Simulation summary

At the PET-OMat-S (machine-learned potential) level, rutile tin(IV) oxide (+3% biaxial strain in the (001) plane) shows an average lattice thermal conductivity at 300 K of 28.39 W m⁻¹ K⁻¹, a lattice contribution to the thermal conductivity normal to the c axis at 300 K of 19.33 W m⁻¹ K⁻¹, a lattice thermal conductivity κL along c at 300 K of 46.51 W m⁻¹ K⁻¹ and a direction-averaged lattice contribution to the thermal conductivity at 300 K with every element isotopically pure of 29.73 W m⁻¹ K⁻¹. Experiment gives unstrained SnO2 (P42/mnm) a thermal conductivity of 30.3 W/(m K) (ceramic, 311 K, 98% SnO2, bulk density 6.62 g/cm3). Experiment gives unstrained SnO2 (rutile, P42/mnm) a thermal conductivity of 55 W/(m K) (in the basal plane). Experiment gives unstrained SnO2 (tetragonal, P42/mnm) a thermal conductivity of 51.4 W/(m K) (single crystal, along c, 298 K, laser flash). According to PET-OMat-S (machine-learned potential), ScGaN₂ in P4̄m2 has an average lattice thermal conductivity at 300 K of 48.74 W m⁻¹ K⁻¹, a lattice contribution to the thermal conductivity normal to the c axis at 300 K of 55.18 W m⁻¹ K⁻¹, a lattice thermal conductivity κL along c at 300 K of 35.85 W m⁻¹ K⁻¹ and a direction-averaged lattice contribution to the thermal conductivity at 300 K with every element isotopically pure of 50.01 W m⁻¹ K⁻¹. According to PET-OMat-S+D3(BJ) (machine-learned potential), B6P in R-3m has an average lattice thermal conductivity at 300 K of 205.2 W m⁻¹ K⁻¹, a lattice contribution to the thermal conductivity normal to the c axis at 300 K of 213.8 W m⁻¹ K⁻¹, a lattice thermal conductivity κL along c at 300 K of 188.1 W m⁻¹ K⁻¹ and a direction-averaged lattice contribution to the thermal conductivity at 300 K with every element isotopically pure of 232.3 W m⁻¹ K⁻¹. As measured, B6P (R-3m) has a thermal conductivity of 0.38 W/(cm K) (rhombohedral). At the PET-MAD-S 1.6 (machine-learned potential) level, CaAl2Si2-type BaMg₂As₂ in P3̄m1 shows an average lattice thermal conductivity at 300 K of 5.547 W m⁻¹ K⁻¹, a lattice contribution to the thermal conductivity normal to the c axis at 300 K of 5.957 W m⁻¹ K⁻¹, a lattice thermal conductivity κL along c at 300 K of 4.727 W m⁻¹ K⁻¹ and a direction-averaged lattice contribution to the thermal conductivity at 300 K with every element isotopically pure of 5.606 W m⁻¹ K⁻¹. At the PET-OMAD-S (machine-learned potential) level, InGa₂P₃ in I4̄m2 shows an average lattice thermal conductivity at 300 K of 42.00 W m⁻¹ K⁻¹, a lattice contribution to the thermal conductivity normal to the c axis at 300 K of 47.28 W m⁻¹ K⁻¹ and a direction-averaged lattice contribution to the thermal conductivity at 300 K with every element isotopically pure of 43.58 W m⁻¹ K⁻¹. According to PET-MAD-S 1.6+D3(BJ) (machine-learned potential), MgZnSSe in P3m1 (at 6 GPa) has an average lattice thermal conductivity at 300 K of 10.67 W m⁻¹ K⁻¹, a lattice contribution to the thermal conductivity normal to the c axis at 300 K of 11.32 W m⁻¹ K⁻¹, a lattice thermal conductivity κL along c at 300 K of 9.358 W m⁻¹ K⁻¹ and a direction-averaged lattice contribution to the thermal conductivity at 300 K with every element isotopically pure of 11.27 W m⁻¹ K⁻¹. According to PET-MAD-S 1.6 (machine-learned potential), layered lithium cobalt dioxide in R3̄m (at 1.5 GPa) has an average lattice thermal conductivity at 300 K of 26.93 W m⁻¹ K⁻¹, a lattice contribution to the thermal conductivity normal to the c axis at 300 K of 36.41 W m⁻¹ K⁻¹, a lattice thermal conductivity κL along c at 300 K of 7.968 W m⁻¹ K⁻¹ and a direction-averaged lattice contribution to the thermal conductivity at 300 K with every element isotopically pure of 27.44 W m⁻¹ K⁻¹. Measurements on LiCoO2 (R-3m) at ambient pressure find a thermal conductivity of 4 W/(m K) (polycrystal, 280 K, steady-state). At the PET-MAD-S 1.6 (machine-learned potential) level, Ruddlesden-Popper Sr2TiO4 in I4/mmm (-1% uniaxial strain along [001]) shows an average lattice thermal conductivity at 300 K of 5.904 W m⁻¹ K⁻¹, a lattice contribution to the thermal conductivity normal to the c axis at 300 K of 6.624 W m⁻¹ K⁻¹, a lattice thermal conductivity κL along c at 300 K of 4.463 W m⁻¹ K⁻¹ and a direction-averaged lattice contribution to the thermal conductivity at 300 K with every element isotopically pure of 5.923 W m⁻¹ K⁻¹. When Sr2TiO4 (I4/mmm) is measured, the thermal conductivity is 2.9 W/(m K) (film, 200 nm, along c, 295 K, time-domain thermoreflectance). According to PET-OMat-S+D3(BJ) (machine-learned potential), NaCl-type barium monosulfide (+0.75% biaxial strain in the (111) plane) has an average lattice thermal conductivity at 300 K of 7.146 W m⁻¹ K⁻¹, a lattice contribution to the thermal conductivity normal to the c axis at 300 K of 7.189 W m⁻¹ K⁻¹, a lattice thermal conductivity κL along c at 300 K of 7.060 W m⁻¹ K⁻¹ and a direction-averaged lattice contribution to the thermal conductivity at 300 K with every element isotopically pure of 7.187 W m⁻¹ K⁻¹. At the PET-OMAD-S+D3(BJ) (machine-learned potential) level, BaMg₂Sb₂ in P3̄m1 (-1.6% biaxial strain in the (0001) plane) shows an average lattice thermal conductivity at 300 K of 6.893 W m⁻¹ K⁻¹, a lattice contribution to the thermal conductivity normal to the c axis at 300 K of 6.315 W m⁻¹ K⁻¹, a lattice thermal conductivity κL along c at 300 K of 8.049 W m⁻¹ K⁻¹ and a direction-averaged lattice contribution to the thermal conductivity at 300 K with every element isotopically pure of 7.009 W m⁻¹ K⁻¹. At the PET-OMat-S (machine-learned potential) level, cubic boron antimonide shows an average lattice thermal conductivity at 300 K of 345.0 W m⁻¹ K⁻¹ and a direction-averaged lattice contribution to the thermal conductivity at 300 K with every element isotopically pure of 574.2 W m⁻¹ K⁻¹. At the DFT-PBEsol level, C (carbon) in Fd3̄m shows an average lattice thermal conductivity at 300 K of 2339 W m⁻¹ K⁻¹ and a direction-averaged lattice contribution to the thermal conductivity at 300 K with every element isotopically pure of 3229 W m⁻¹ K⁻¹. Experimentally, C (Fd-3m) has a thermal conductivity of 2000 W/(m K) (diamond). At the PET-OMAD-S (machine-learned potential) level, Al3PAsSb in Imm2 (remark: doubtful) shows an average lattice thermal conductivity at 300 K of 27.31 W m⁻¹ K⁻¹ and a direction-averaged lattice contribution to the thermal conductivity at 300 K with every element isotopically pure of 27.60 W m⁻¹ K⁻¹. At the PET-MAD-S 1.6 (machine-learned potential) level, Mg2SiO4 in Fd-3m (at 2.5 GPa) shows an average lattice thermal conductivity at 300 K of 35.27 W m⁻¹ K⁻¹ and a direction-averaged lattice contribution to the thermal conductivity at 300 K with every element isotopically pure of 36.43 W m⁻¹ K⁻¹. Measurements on Mg2SiO4 (forsterite, Pnma) at ambient pressure find a thermal conductivity of 3.3 W/(m K) (ceramic). At the PET-OMat-S+D3(BJ) (machine-learned potential) level, cubic barium difluoride in Fm3̄m (+2.4% uniaxial strain along [001]) shows an average lattice thermal conductivity at 300 K of 5.868 W m⁻¹ K⁻¹, a lattice contribution to the thermal conductivity normal to the c axis at 300 K of 5.773 W m⁻¹ K⁻¹, a lattice thermal conductivity κL along c at 300 K of 6.058 W m⁻¹ K⁻¹ and a direction-averaged lattice contribution to the thermal conductivity at 300 K with every element isotopically pure of 5.880 W m⁻¹ K⁻¹. Measurements on unstrained BaF2 (Fm-3m) find a thermal conductivity of 11 W/(m K) (single crystal, 300 K). Measurements on unstrained BaF2 (fluorite, Fm-3m) find a thermal conductivity of 12 W/(m K) (300 K) and a thermal conductivity of 0.12 W/(cm K) (single crystal, 273 K). According to PET-OMat-S (machine-learned potential), zinc aluminate spinel in Fd3̄m (+1.6% uniaxial strain along [001]) has an average lattice thermal conductivity at 300 K of 20.99 W m⁻¹ K⁻¹, a lattice contribution to the thermal conductivity normal to the c axis at 300 K of 21.28 W m⁻¹ K⁻¹, a lattice thermal conductivity κL along c at 300 K of 20.41 W m⁻¹ K⁻¹ and a direction-averaged lattice contribution to the thermal conductivity at 300 K with every element isotopically pure of 21.54 W m⁻¹ K⁻¹. Experiment gives unstrained ZnAl2O4 (Fd-3m) a thermal conductivity of 27.3 W/(m K) (ceramic, 97.0% dense, xenon flash). According to PET-OMAD-S (machine-learned potential), GaInN₂ in R3m has an average lattice thermal conductivity at 300 K of 64.11 W m⁻¹ K⁻¹, a lattice contribution to the thermal conductivity normal to the c axis at 300 K of 67.77 W m⁻¹ K⁻¹, a lattice thermal conductivity κL along c at 300 K of 56.79 W m⁻¹ K⁻¹ and a direction-averaged lattice contribution to the thermal conductivity at 300 K with every element isotopically pure of 66.96 W m⁻¹ K⁻¹. At the DFT-PBEsol level, hexagonal diamond elemental silicon in P6₃/mmc (at 4 GPa) (remark: doubtful) shows an average lattice thermal conductivity at 300 K of 89.19 W m⁻¹ K⁻¹, a lattice contribution to the thermal conductivity normal to the c axis at 300 K of 95.70 W m⁻¹ K⁻¹, a lattice thermal conductivity κL along c at 300 K of 76.17 W m⁻¹ K⁻¹ and a direction-averaged lattice contribution to the thermal conductivity at 300 K with every element isotopically pure of 93.87 W m⁻¹ K⁻¹. As measured, Si (Fd-3m) at ambient pressure has a thermal conductivity of 150 W/(m K) (bulk). As measured, Si (fcc, Fd-3m) at ambient pressure has a thermal conductivity of 148 W/(m K) (298 K). According to PET-OMAD-S (machine-learned potential), tetragonal SiS2 in I-42d has an average lattice thermal conductivity at 300 K of 8.688 W m⁻¹ K⁻¹, a lattice contribution to the thermal conductivity normal to the c axis at 300 K of 7.827 W m⁻¹ K⁻¹, a lattice thermal conductivity κL along c at 300 K of 10.41 W m⁻¹ K⁻¹ and a direction-averaged lattice contribution to the thermal conductivity at 300 K with every element isotopically pure of 8.804 W m⁻¹ K⁻¹. At the PET-OMat-S (machine-learned potential) level, wurtzite zinc monoselenide in P6₃mc shows an average lattice thermal conductivity at 300 K of 13.63 W m⁻¹ K⁻¹, a lattice contribution to the thermal conductivity normal to the c axis at 300 K of 13.42 W m⁻¹ K⁻¹, a lattice thermal conductivity κL along c at 300 K of 14.06 W m⁻¹ K⁻¹ and a direction-averaged lattice contribution to the thermal conductivity at 300 K with every element isotopically pure of 14.31 W m⁻¹ K⁻¹. In the lab, ZnSe (F-43m) shows a thermal conductivity of 18 W/(m K) (300 K, CVD material) and a thermal conductivity of 0.2 W/(cm K). According to PET-MAD-S 1.6+D3(BJ) (machine-learned potential), InAl₂P₃ in P3m1 has an average lattice thermal conductivity at 300 K of 34.87 W m⁻¹ K⁻¹, a lattice contribution to the thermal conductivity normal to the c axis at 300 K of 42.43 W m⁻¹ K⁻¹, a lattice thermal conductivity κL along c at 300 K of 19.74 W m⁻¹ K⁻¹ and a direction-averaged lattice contribution to the thermal conductivity at 300 K with every element isotopically pure of 34.94 W m⁻¹ K⁻¹. According to DFT-PBEsol, cubic boron monoarsenide in F4̄3m has an average lattice thermal conductivity at 300 K of 1182 W m⁻¹ K⁻¹ and a direction-averaged lattice contribution to the thermal conductivity at 300 K with every element isotopically pure of 1356 W m⁻¹ K⁻¹. In the lab, it shows a thermal conductivity of 1000 W/(m K) (zincblende, single crystal, grown by chemical vapor transport). At the PET-OMat-S (machine-learned potential) level, B₂AsBi in P4̄m2 shows an average lattice thermal conductivity at 300 K of 121.3 W m⁻¹ K⁻¹, a lattice contribution to the thermal conductivity normal to the c axis at 300 K of 145.5 W m⁻¹ K⁻¹, a lattice thermal conductivity κL along c at 300 K of 72.72 W m⁻¹ K⁻¹ and a direction-averaged lattice contribution to the thermal conductivity at 300 K with every element isotopically pure of 124.8 W m⁻¹ K⁻¹. At the PET-OMat-S+D3(BJ) (machine-learned potential) level, zinc-blende AlP in F-43m shows an average lattice thermal conductivity at 300 K of 95.29 W m⁻¹ K⁻¹ and a direction-averaged lattice contribution to the thermal conductivity at 300 K with every element isotopically pure of 95.29 W m⁻¹ K⁻¹. When AlP (F-43m) is measured, the thermal conductivity is 92 W/(m K) (sphalerite, 300 K). According to PET-OMAD-S (machine-learned potential), α-quartz SiO2 in P3121 (at 2 GPa) has an average lattice thermal conductivity at 300 K of 8.280 W m⁻¹ K⁻¹, a lattice contribution to the thermal conductivity normal to the c axis at 300 K of 5.745 W m⁻¹ K⁻¹, a lattice thermal conductivity κL along c at 300 K of 13.35 W m⁻¹ K⁻¹ and a direction-averaged lattice contribution to the thermal conductivity at 300 K with every element isotopically pure of 8.300 W m⁻¹ K⁻¹. When SiO2 (quartz, P3121) at ambient pressure is measured, the thermal conductivity is 9 W/(m K) and the thermal conductivity is 10 W/(m K) (single crystal, along c, 300 K). When SiO2 (α-quartz, P3121) at ambient pressure is measured, the thermal conductivity is 6.8 W/(m K) (single crystal, in the basal plane, 273 K). At the PET-OMAD-S (machine-learned potential) level, zinc blende gallium monophosphide in F4̄3m (+0.8% biaxial strain in the (001) plane) shows an average lattice thermal conductivity at 300 K of 96.67 W m⁻¹ K⁻¹, a lattice contribution to the thermal conductivity normal to the c axis at 300 K of 97.50 W m⁻¹ K⁻¹, a lattice thermal conductivity κL along c at 300 K of 95.00 W m⁻¹ K⁻¹ and a direction-averaged lattice contribution to the thermal conductivity at 300 K with every element isotopically pure of 107.2 W m⁻¹ K⁻¹. When GaP (F-43m) is measured, the thermal conductivity is 0.77 W/(cm K) (300 K, n-type). When unstrained GaP (zincblende, F-43m) is measured, the thermal conductivity is 110 W/(m K) (298 K) and the thermal conductivity is 77 W/(m K) (298 K). According to PET-MAD-S 1.6 (machine-learned potential), delafossite ScCuO₂ in R3̄m has an average lattice thermal conductivity at 300 K of 26.79 W m⁻¹ K⁻¹, a lattice contribution to the thermal conductivity normal to the c axis at 300 K of 20.56 W m⁻¹ K⁻¹, a lattice thermal conductivity κL along c at 300 K of 39.26 W m⁻¹ K⁻¹ and a direction-averaged lattice contribution to the thermal conductivity at 300 K with every element isotopically pure of 27.37 W m⁻¹ K⁻¹. At the PET-MAD-S 1.6 (machine-learned potential) level, fluorite CdF2 in Fm-3m (-1% uniaxial strain along [001]) shows an average lattice thermal conductivity at 300 K of 4.853 W m⁻¹ K⁻¹, a lattice contribution to the thermal conductivity normal to the c axis at 300 K of 4.767 W m⁻¹ K⁻¹, a lattice thermal conductivity κL along c at 300 K of 5.025 W m⁻¹ K⁻¹ and a direction-averaged lattice contribution to the thermal conductivity at 300 K with every element isotopically pure of 4.870 W m⁻¹ K⁻¹. In the lab, unstrained CdF2 (Fm-3m) shows a thermal conductivity of 4.3 W/(m K) (300 K) and a thermal conductivity of 4.4 W/(m K) (300 K, steady-state longitudinal heat flow). At the PET-OMAD-S (machine-learned potential) level, rhombohedral LaAlO3 in R-3c (at 3 GPa) shows an average lattice thermal conductivity at 300 K of 6.672 W m⁻¹ K⁻¹, a lattice contribution to the thermal conductivity normal to the c axis at 300 K of 6.391 W m⁻¹ K⁻¹, a lattice thermal conductivity κL along c at 300 K of 7.233 W m⁻¹ K⁻¹ and a direction-averaged lattice contribution to the thermal conductivity at 300 K with every element isotopically pure of 6.677 W m⁻¹ K⁻¹. When LaAlO3 (R-3c) at ambient pressure is measured, the thermal conductivity is 32 W/(m K) (single crystal, substrate at superconducting YBCO bolometer operating temperature) and the thermal conductivity is 9 W/(m K) (295 K). According to PET-MAD-S 1.6 (machine-learned potential), zinc blende indium monophosphide (at 4 GPa) has an average lattice thermal conductivity at 300 K of 60.63 W m⁻¹ K⁻¹ and a direction-averaged lattice contribution to the thermal conductivity at 300 K with every element isotopically pure of 61.25 W m⁻¹ K⁻¹. Experiment gives InP (F-43m) at ambient pressure a thermal conductivity of 68 W/(m K) (300 K, handbook value). At the PET-MAD-S 1.6 (machine-learned potential) level, B3 beryllium monosulfide (+0.8% uniaxial strain along [111]) shows an average lattice thermal conductivity at 300 K of 151.4 W m⁻¹ K⁻¹, a lattice contribution to the thermal conductivity normal to the c axis at 300 K of 152.4 W m⁻¹ K⁻¹, a lattice thermal conductivity κL along c at 300 K of 149.5 W m⁻¹ K⁻¹ and a direction-averaged lattice contribution to the thermal conductivity at 300 K with every element isotopically pure of 163.6 W m⁻¹ K⁻¹. According to PET-OMAD-S+D3(BJ) (machine-learned potential), Ba₂ZnWO₆ (barium zinc tungstate) in Fm3̄m has an average lattice thermal conductivity at 300 K of 4.568 W m⁻¹ K⁻¹ and a direction-averaged lattice contribution to the thermal conductivity at 300 K with every element isotopically pure of 4.598 W m⁻¹ K⁻¹.